Within SevenNet-l3i5 (machine-learned potential), a neutral vacant Zn site (site 4 of 5) in ordered ZnS0.6Se0.4 (No. 8) (30-atom supercell, elemental reference states) is found to have a formation energy of 3.52 eV.
Experiment gives Ag2SrSi2 (I4/mmm) a volume of 20.11 Å³/atom (diffraction). Ag2SrSi2 (No. 139) was studied in SevenNet-0 (machine-learned potential), where its mean atomic volume equals 20.7 Å³/atom.
Within PET-MAD-S 1.6 (machine-learned potential), Sn2CuPd (No. 146) is found to have a Voigt–Reuss–Hill shear modulus of 24.03 GPa, a Young's modulus (Voigt–Reuss–Hill average) of 66.20 GPa, an elastic stiffness c11 of 110.7 GPa, an elastic stiffness c12 of 93.20 GPa, an elastic stiffness c13 of 63.53 GPa and an elastic stiffness c33 of 148.3 GPa.
The (11-20) surface plane of ordered In0.5Al0.5Sb (No. 160) (6.8-Å-thick slab) was studied in DFT (LDA), where its ionisation energy equals 4.87 eV.
The (100) surface plane of ordered Hf0.5Zr0.5O2 (No. 12) (17.7-Å-thick slab) was studied in DFT-PBEsol (remark: doubtful: it includes the strain energy of another functional's geometry), where its E_surf equals 1.06 J m-2.
The (11-20) surface plane of ZnSiSb2 (No. 156) (8.6-Å-thick slab) was studied in PET-OMat-S (machine-learned potential), where its E_surf equals 0.35 J m-2.
A neutral vacant Te site in CdSnTe2 (No. 166) (28-atom supercell, elemental reference states) was studied in PET-MAD-S 1.6 (machine-learned potential), where its formation energy equals 1.71 eV.
Ga2LiNaTe4 (No. 82) was studied in DFT-PBE, where its calculated band gap equals 1.49 eV.
Within DFT-HSE06, Sb8SeSTe10 (No. 2) (remark: doubtful: the step to a band edge, which was taken from another method's bands, may not hold here) is found to have a calculated band gap of 0.00 eV.
The (001) surface plane of tetragonal γ-AlLiO2 (9.4-Å-thick slab) was studied in DFT-PBEsol, where its ionisation energy equals 6.34 eV.
Within DFT-r2SCAN, Ta at the Hf position (site 2 of 2) in WHf3Si8 (No. 38) (substituted fraction x = 1/12) (remark: doubtful: the cells may differ in a second way, such as a distortion that only some of them made, so their differences needn't come from the stated change) is found to have a substitution energy E_sub of 0.77 eV.
Within DFT-r2SCAN, Ga at the Au position (13-fold site) in gamma-brass Cd8Au5 (substituted fraction x = 1/10) is found to have a cell length a of 10.04 Å, an average bond length at the dopant site (13 nearest neighbors) of 3.104 Å and a volumetric strain based on volume per atom of 0.945 %.
Neutral antisite Fe on the S sublattice in szomolnokite (H2FeSO5) (No. 15) (simulation box of 36 atoms) was studied in DFT-PBEsol (remark: not the ground state; doubtful), where its largest local spin magnetic moment μ_spin equals 3.572 μB.
Within PBE+D3(BJ), MoW3S6Se2 (No. 8) is found to have a reciprocal of the direction-averaged inverse hole effective mass of 0.687 mₑ.
Within DFT-PBE, the (100) surface plane of BiAlNiPd (No. 31) (8.3-Å-thick slab) is found to have an average DOS within approximately ±0.2 eV of the Fermi level of 0.511 states/eV per atom.
Within DFT (LDA), Li2TaNbO6 (R3) is found to have a reciprocal of the direction-averaged inverse hole effective mass of 1.725 mₑ.
Within DFT-PBEsol, a neutral Te vacancy in a sheet of WSeTe (36-atom cell) (remark: doubtful) is found to have an electron affinity (EA) of 3.86 eV.
Mg2GeSiN4 (No. 4) was studied in SevenNet-0 (machine-learned potential), where its mean atomic volume equals 11.4 Å³/atom.
CrLiPBr (No. 156) was studied in DFT-r2SCAN (remark: doubtful: it includes the strain energy of another functional's geometry), where its ΔE_f equals -0.86 eV atom⁻¹.
Within HSE06@PBE, the (010) surface of GaAlAsSb (Cm) (4.2 Å film) is found to have a calculated E_g^dir of 2.251 eV.
Cd5S2Se2Te (No. 44) was studied in DFT-PBEsol, where its B_0 equals 53 GPa.
Within DFT-PBE, the (010) surface plane of ordered TaAs0.5P0.5 (No. 44) (5.1-Å-thick slab) is found to have a WF of 4.51 eV.
In the lab, MgO (Fm-3m) shows a mean surface energy of 1 J/m² (298 K, in vacuum). Within rigid-ion Morse (force field), the (10-10) surface plane of B4 MgO (14.3-Å-thick slab) is found to have an E_surf of 1.22 J m-2.
Within DFT-r2SCAN, a neutral vacant Cd site in Zn3CdS2Se2 (No. 156) (32-atom supercell, elemental reference states) (remark: doubtful: it includes the strain energy of another functional's geometry) is found to have a formation energy of 2.64 eV.
thortveitite-type Mg2As2O7 was studied in DFT-PBEsol, where its calculated band gap equals 3.37 eV.
Within DFT-PBE, a neutral vacant Ge site (site 3 of 4) in ordered Ge0.7Si0.3 (No. 8) (30-atom supercell, Ge-rich conditions) (remark: doubtful: it includes the strain energy of another functional's geometry) is found to have a formation energy of 2.17 eV.
Within revPBE, an isolated sheet of ordered PbTe0.75Se0.25 (remark: doubtful: it includes the strain energy of another functional's geometry) is found to have an alloy formation energy referenced to the corresponding PbSe and PbTe sheets of 10.52 meV atom⁻¹.
ordered MoGe0.5Si1.5 (No. 38) was studied in DFT-r2SCAN, where its average DOS within approximately ±0.4 eV of the Fermi level equals 0.110 states/eV per atom.
Au substituting for Cd (next to 3 S and 1 Se) in Cd2SSe (P3m1) (1 in 18) was studied in DFT-PBE, where its cell length a equals 4.277 Å, its unit-cell edge length c equals 6.999 Å, its average bond length at the dopant site (4 nearest neighbors) equals 2.556 Å and its volumetric strain based on volume per atom equals -0.721 %.
Within DFT-r2SCAN, the (110) surface plane of TaTiSi4 (No. 22) (6.2-Å-thick slab) is found to have an average DOS within approximately ±0.2 eV of the Fermi level of 0.575 states/eV per atom.
Within DFT-PBE, Si8GeCSn6 (No. 38) is found to have a mass per unit volume of 4.395 g/cm3, an average nearest-neighbor distance of 2.371 Å, a cell length a of 8.104 Å, a cell length b of 8.252 Å, a unit-cell edge length c of 11.54 Å and a Ge–neighbour distance averaged over the 4 closest atoms of 2.596 Å.
The (010) surface plane of PtTiSi2 (No. 31) (5.5-Å-thick slab) was studied in DFT-PBEsol, where its E_surf equals 1.84 J m-2.